Calculated properties

Calculations on CeGe2NiPt (space group P2_1/m) with DFT-r2SCAN yield a volume of 18.0 A^3/atom.

With DFT-r2SCAN, we obtain for Pb16Ti15WO48 (space group I4mm) (remark: the magnetic order is undecided) a net magnetization of 0.01 μ_B/atom.

Calculations on InPb4Te5 (space group I4/mmm) with r2SCAN+rVV10 yield a volume of 33.5 A^3/atom.

Calculations on Cr3Si3V2 (space group Ibam) with DFT-r2SCAN yield a net magnetization of 0.00 μ_B/atom.

Calculations on CdNi2O6Te (space group R3) with r2SCAN+U (on a learned potential's structures, which DFT didn't relax again where its forces were small, with any size correction from that potential's own relaxations) (remark: here with no correction for the supercell's size) yield an activation energy for oxygen migration by the vacancy mechanism along the most favourable path of 1.86 eV.

Calculations on a (10-10)-oriented Gd3In2Mg3Pb surface (space group P-62m) with r2SCAN+rVV10 yield a surface energy per unit area of 1.11 J/m2.

With DFT-r2SCAN, we obtain for HfNZr4 (space group C2/c) a net magnetization of 0.00 μ_B/atom.

Calculations on Cu6ScSi2 (space group P4/mmm) with DFT-r2SCAN yield an incompressibility of 140 GPa.

Calculations on HfZr3 (space group P6/mmm) with DFT-r2SCAN yield a net magnetization of 0.00 μ_B/atom.

With DFT-r2SCAN, we obtain for a Li interstitial in Gd3O12Y5 (space group P1) a Li–host binding energy for a single guest atom of -0.95 eV, a voltage for inserting one lithium atom of -0.95 V, a volume occupied by a single inserted Li atom of 5.8 Å3 and a Li-induced change in net cell magnetic moment (one atom added) of 1 Bohr magnetons.

Calculations on the (101) surface of HfPtSi (space group Pnma) with DFT (LDA) yield a work function Φ of 4.16 eV.

Calculations on GeInO2 (space group R-3m) with DFT-r2SCAN yield a modulus of rigidity (G) of 52 GPa and a modulus of elasticity of 137 GPa.

With DFT-r2SCAN, we obtain for bismuth dissolved at low concentration in AlCHf3 (space group Cmcm) a Bi solution enthalpy of -0.78 eV, an enthalpy of solution of Bi at saturation of -0.20 eV and a misfit volume of Bi of 5.6 Å3.

Calculations on LiS2Sm (space group I4_1/amd) with DFT-r2SCAN yield a ΔE_f of -2.07 eV atom⁻¹.

With DFT-r2SCAN, we obtain for AsLaO3 (space group P2_1/m) a ΔE_f of -2.66 eV atom⁻¹.

With DFT-r2SCAN, we obtain for a (211)-oriented GeIrTi surface (space group Ima2) a surface energy per unit area of 1.72 J/m2.

Calculations on CaF8Sb2 (space group C2/m) with r2SCAN+rVV10 yield a ΔE_f of -2.97 eV atom⁻¹.

Calculations on Ni2V4O9 (space group P-3c1) with r2SCAN+rVV10 yield a maximum local moment m_max of 1.51 Bohr magnetons, a magnetization of 0.16 T and an energy of the lowest non-ferromagnetic order relative to the ferromagnetic state of -84 meV per magnetic atom.

Calculations on O6Sn3W (space group C2/c) (carriers: electrons) with DFT-HSE06 yield a smallest principal electron effective mass (HSE06) of 0.44 m_e, a HSE06 conduction-band effective mass in the heavy-mass direction of 1.72 m_e, an assured conduction-band density of states effective mass at the HSE06 level of 0.60 m_e, an electron complexity factor (HSE06) of 1.9, an assured n-type complexity factor calculated with the HSE06 hybrid functional of 0.9 and a min[E_CB2(k) − E_CB1(k)] for k near the CBM (HSE06) of 0.04 eV.

Calculations on the (001) surface of Zr4TaAl3 (space group I4/mcm) with DFT-r2SCAN (remark: on (001), O next to Zr, H to Al, Ta and Zr) yield a r2SCAN final-state (FS) energy of H2O split into neighbouring adsorbates of -2.87 eV.

Calculations on interstitial C in Hf3ZrN2 (space group C2/m) with DFT-r2SCAN yield a C–host binding energy for a single guest atom of 1.84 eV, a volume occupied by a single inserted C atom of 1.4 Å3 and a C-induced change in net cell magnetic moment (one atom added) of 0.00 Bohr magnetons.

With DFT-r2SCAN, we obtain for Ba5Bi2O2 (space group P4/mmm) a modulus of rigidity (G) of 17 GPa and a modulus of elasticity of 44 GPa.

Calculations on a (130)-oriented Hf3Si surface (space group P4_2/n) with DFT-r2SCAN yield a surface energy per unit area of 2.12 J/m2.

Calculations on Ge23O48Si (space group C2) with r2SCANh yield a calculated band-gap energy of 5.31 eV.

With DFT-r2SCAN, we obtain for a (012)-oriented AsNiZr2 surface (space group P2_1/m) (nonmagnetic calculation) a surface energy per unit area of 1.51 J/m2.

With DFT-r2SCAN, we obtain for AgGaS4Zn2 (space group I-42m) a mass density of 4.42 g/cm3, a decomposition energy (negative if stable) of 10 meV/atom and an atomization energy per atom of 3.34 eV atom⁻¹.

Calculations on As2O2Te (space group I4/mmm) with r2SCAN+rVV10 yield a mass density of 6.58 g/cm3, a decomposition energy (negative if stable) of 491 meV/atom, an atomization energy per atom of 3.24 eV atom⁻¹ and a DOS at E_F of 0.11 per eV per atom.

With DFT-r2SCAN, we obtain for Pt2Au3 (space group R-3m) a modulus of rigidity (G) of 41 GPa and a modulus of elasticity of 114 GPa.

With r2SCAN+U, we obtain for Ca8La8Co7MnNb8O48 (space group P1) a volume of 12.5 A^3/atom.

Calculations on scheelite-type SrMoO4 (space group I41/a) with r2SCAN, quasi-harmonic to first order yield a mean linear thermal expansion coefficient at 300 K from r2SCAN of 12.2 ×10⁻⁶ K⁻¹, an average Grüneisen parameter at 300 K (r2SCAN) of 1.20, a constant-volume thermal pressure coefficient at 300 K from the r2SCAN functional of 2.59 MPa/K, a r2SCAN a-axis CTE at 300 K of 8.7 ×10⁻⁶ K⁻¹, an α_b (300 K, r2SCAN) of 8.7 ×10⁻⁶ K⁻¹ and a coefficient of linear thermal expansion parallel to c at 300 K from DFT with the r2SCAN functional of 19.1 ×10⁻⁶ K⁻¹. Measurements on SrMoO4 (I41/a) find a linear thermal expansion coefficient of 11.5 10⁻⁶/K (powder, 298 to 1273 K, high-temperature X-ray diffraction), a Grüneisen parameter of 1.034 (Hill average from single-crystal elastic constants, ultrasonic pulse), a linear thermal expansion coefficient of 6.9 10⁻⁶/K (scheelite, in the basal plane, 303 K, X-ray powder diffraction) and a linear thermal expansion coefficient of 17.03 10⁻⁶/K (scheelite, along c, 303 K, X-ray powder diffraction).

With DFT-r2SCAN, we obtain for a dilute Ni solute in NiIr16Si15 (space group Cm) (remark: with the Ni on Ir) a dopant heat of solution ΔH_sol of -0.68 eV, a dopant solution enthalpy ΔH_sol at the solid solubility limit of -0.13 eV, a change in supercell volume induced by a single dopant atom of -3.3 Å3 and an E_b (solute–vacancy) of -0.30 eV.

Calculations on CuLuS3Sr (space group Cmcm) with DFT-r2SCAN yield a mass density of 5.55 g/cm3, a decomposition energy (negative if stable) of -46 meV/atom and an atomization energy per atom of 5.07 eV atom⁻¹.